First-principles data

[PBE+D3(BJ)] H2Mg4O5 (P-3m1), two-dimensional crystal, 1 layer: calculated lowest direct bandgap = 2.630 eV
[AM05] ordered CdS0.75Se0.25 (P3m1), (11-20) surface plane, 10.6 Å film (remark: doubtful: it includes the strain energy of another functional's geometry): surface energy σ = 0.32 J/m^2
[MACE-MPA-0 (machine-learned potential)] N-phase sodium niobate: volume per atom = 12.6 Å3/atom; vs experimental value: volume = 11.93 Å³/atom (84 K, diffraction)
[GGA-PBEsol] wurtzite aluminum phosphide (P6_3mc), (10-10) surface plane, 6.7 Å film: ionization potential = 5.76 eV
[PET-OMat-S (machine-learned potential)] Hf2S3Se3Zr, neutral point defect V_Se (next to 1 Hf and 2 Zr) in a sheet, 27-atom cell, from the pure elements: defect formation energy = 2.69 eV
[SevenNet-0 (machine-learned potential)] Hg5Se4Te (I-4m2): volume per atom = 32.0 Å3/atom
[PW91] Ta2O5 (Cmmm), (010) surface, 19.5 Å film: ionization potential = 5.65 eV
[r²SCAN] Pb3SeSn2Te4 (I4mm), (100) surface plane, 6.7 Å film (remark: doubtful: it includes the strain energy of another functional's geometry): surface energy σ = 0.39 J/m^2
[GGA-PBEsol] AsBaLi2MgO8P (P3): density ρ = 4.191 g/cm^3, mean nearest-neighbour distance = 1.796 Å, length of lattice vector a = 5.118 Å, c-axis length = 7.150 Å, P–neighbour distance averaged over the 4 closest atoms = 1.557 Å, As–neighbour distance averaged over the 4 closest atoms = 1.709 Å
[GGA-PBEsol] CN2Nb2Ta (Immm): length of lattice vector a = 3.118 Å, lattice parameter b = 4.398 Å, c-axis length = 9.350 Å, density ρ = 10.54 g/cm^3, mean nearest-neighbour distance = 2.179 Å, minimum atomic pair distance r_min = 2.167 Å
[GGA-PBE] Al5As2N3 (I-4m2), (100) surface plane, 7.1 Å film: surface energy σ = 0.82 J/m^2
[GGA-PBE] magnesium oxide (I4/mmm), point defect N_O, under +0.8% of biaxial strain in the (001) plane, 1 in 27: length of lattice vector a = 3.032 Å, c-axis length = 4.244 Å, avg. dopant–NN distance (6 neighbors) = 2.152 Å, change in cell volume per atom = 0.307 %